Simulation summary

With DFT (r2SCAN), we obtain for Cd<sub>2</sub>HgSTe<sub>2</sub> (P3m1) a G<sub>Hill</sub> of 14.37 GPa, a Hill Young's modulus E<sub>H</sub> of 38.94 GPa, an elastic stiffness c11 of 67.99 GPa, an elastic stiffness c12 of 34.69 GPa, an elastic stiffness c13 of 31.00 GPa and an elastic stiffness c33 of 74.58 GPa. Calculations on C<sub>3</sub>Mo<sub>2</sub>V (P-6m2) with SevenNet-l3i5 (machine-learned potential) yield a G<sub>Hill</sub> of 159.6 GPa, a Hill Young's modulus E<sub>H</sub> of 415.3 GPa, an elastic stiffness c11 of 537.1 GPa, an elastic stiffness c12 of 270.2 GPa, an elastic stiffness c13 of 184.1 GPa and an elastic stiffness c33 of 801.8 GPa. With PET-OMat-S (machine-learned potential), we obtain for PtRuGeSi (P21) a G<sub>Hill</sub> of 50.42 GPa, a Hill Young's modulus E<sub>H</sub> of 138.7 GPa, a Poisson's ratio (Voigt–Reuss–Hill average) of 0.375, a polycrystalline longitudinal sound velocity of 4.694 km/s, an aggregate shear-wave velocity V<sub>S</sub> of 2.098 km/s and a θ<sub>D</sub> from elastic constants of 289.8 K. With MACE-MPA-0 (machine-learned potential), we obtain for BaPbHf2O6 (Pmm2) a G<sub>Hill</sub> of 79.10 GPa, a Hill Young's modulus E<sub>H</sub> of 202.4 GPa, a Poisson's ratio (Voigt–Reuss–Hill average) of 0.279, a polycrystalline longitudinal sound velocity of 5.366 km/s, an aggregate shear-wave velocity V<sub>S</sub> of 2.969 km/s and a θ<sub>D</sub> from elastic constants of 401.5 K. With SevenNet-0 (machine-learned potential), we obtain for iron vanadate (Cmmm) a G<sub>Hill</sub> of 60.47 GPa and a Hill Young's modulus E<sub>H</sub> of 158.9 GPa. Calculations on Al<sub>2</sub>As<sub>3</sub>In<sub>4</sub>N<sub>3</sub> (Cm) with SevenNet-l3i5 (machine-learned potential) yield a G<sub>Hill</sub> of 21.12 GPa and a Hill Young's modulus E<sub>H</sub> of 57.20 GPa. Calculations on SrCaZn4Bi4 (P2/m) with SevenNet-l3i5 (machine-learned potential) yield a G<sub>Hill</sub> of 7.33 GPa and a Hill Young's modulus E<sub>H</sub> of 20.43 GPa. Calculations on CdS (P63mc) (on the lattice of CdSe) with SevenNet-l3i5 (machine-learned potential) yield a G<sub>Hill</sub> of 17.90 GPa, a Hill Young's modulus E<sub>H</sub> of 44.25 GPa, an elastic stiffness c11 of 52.57 GPa, an elastic stiffness c12 of 17.58 GPa, an elastic stiffness c13 of 13.24 GPa and an elastic stiffness c33 of 58.05 GPa. In the lab, unstrained CdS (P63mc) shows a C13 of 47.3 GPa. In the lab, unstrained CdS (hexagonal, P63mc) shows a shear modulus of 15 GPa (293 K, polycrystal average from single-crystal data), a Young's modulus of 42 GPa (293 K, polycrystal average from single-crystal data), a C11 of 85.65 GPa (single crystal, constant electric field) and a C33 of 93.6 GPa (single crystal, constant electric field). In the lab, unstrained CdS (wurtzite, P63mc) shows a C12 of 58.1 GPa (300 K). Calculations on As<sub>2</sub>Ga<sub>3</sub>P (P3m1) with GFN1-xTB (tight binding) yield a G<sub>Hill</sub> of 31.59 GPa, a Hill Young's modulus E<sub>H</sub> of 80.76 GPa, an elastic stiffness c11 of 108.0 GPa, an elastic stiffness c12 of 41.12 GPa, an elastic stiffness c13 of 33.65 GPa and an elastic stiffness c33 of 113.5 GPa. Calculations on Hf<sub>3</sub>O<sub>8</sub>Si (P-43m) with MACE-MPA-0+D3(BJ) (machine-learned potential) yield a G<sub>Hill</sub> of 94.52 GPa, a Hill Young's modulus E<sub>H</sub> of 251.3 GPa, an elastic stiffness c11 of 411.5 GPa, an elastic stiffness c12 of 163.1 GPa, an elastic stiffness c44 of 78.66 GPa and a Poisson's ratio (Voigt–Reuss–Hill average) of 0.330. Calculations on MoO<sub>6</sub>Te (P4mm) with SevenNet-l3i5 (machine-learned potential) yield a G<sub>Hill</sub> of 100.0 GPa, a Hill Young's modulus E<sub>H</sub> of 243.8 GPa, an elastic stiffness c11 of 292.9 GPa, an elastic stiffness c12 of 166.3 GPa, an elastic stiffness c13 of 20.00 GPa and an elastic stiffness c33 of 315.5 GPa. With PET-OMat-S (machine-learned potential), we obtain for FeAu7 (Fm-3m) (remark: not the ground state) a G<sub>Hill</sub> of 13.91 GPa, a Hill Young's modulus E<sub>H</sub> of 40.36 GPa, an elastic stiffness c11 of 145.7 GPa, an elastic stiffness c12 of 131.1 GPa, an elastic stiffness c44 of 21.40 GPa and a Poisson's ratio (Voigt–Reuss–Hill average) of 0.451. With SevenNet-l3i5 (machine-learned potential), we obtain for Sc2InN3 (I4/mmm) a G<sub>Hill</sub> of 108.2 GPa, a Hill Young's modulus E<sub>H</sub> of 271.8 GPa, an elastic stiffness c11 of 344.9 GPa, an elastic stiffness c12 of 104.8 GPa, an elastic stiffness c13 of 117.0 GPa and an elastic stiffness c33 of 302.9 GPa. With MACE-MPA-0 (machine-learned potential), we obtain for In2AlSb3 (P3m1) a G<sub>Hill</sub> of 18.78 GPa, a Hill Young's modulus E<sub>H</sub> of 49.15 GPa, an elastic stiffness c11 of 73.02 GPa, an elastic stiffness c12 of 29.76 GPa, an elastic stiffness c13 of 24.65 GPa and an elastic stiffness c33 of 80.42 GPa. With PET-MAD-S 1.6 (machine-learned potential), we obtain for Ca2AgPb (Amm2) a G<sub>Hill</sub> of 20.25 GPa, a Hill Young's modulus E<sub>H</sub> of 50.59 GPa, a Poisson's ratio (Voigt–Reuss–Hill average) of 0.249, a polycrystalline longitudinal sound velocity of 3.269 km/s, an aggregate shear-wave velocity V<sub>S</sub> of 1.889 km/s and a θ<sub>D</sub> from elastic constants of 203.4 K. With MACE-MPA-0 (machine-learned potential), we obtain for Al<sub>6</sub>Cu<sub>5</sub>Rh (Pmmm) a G<sub>Hill</sub> of 36.70 GPa, a Hill Young's modulus E<sub>H</sub> of 100.8 GPa, a Poisson's ratio (Voigt–Reuss–Hill average) of 0.373, a polycrystalline longitudinal sound velocity of 5.459 km/s, an aggregate shear-wave velocity V<sub>S</sub> of 2.453 km/s and a θ<sub>D</sub> from elastic constants of 348.4 K.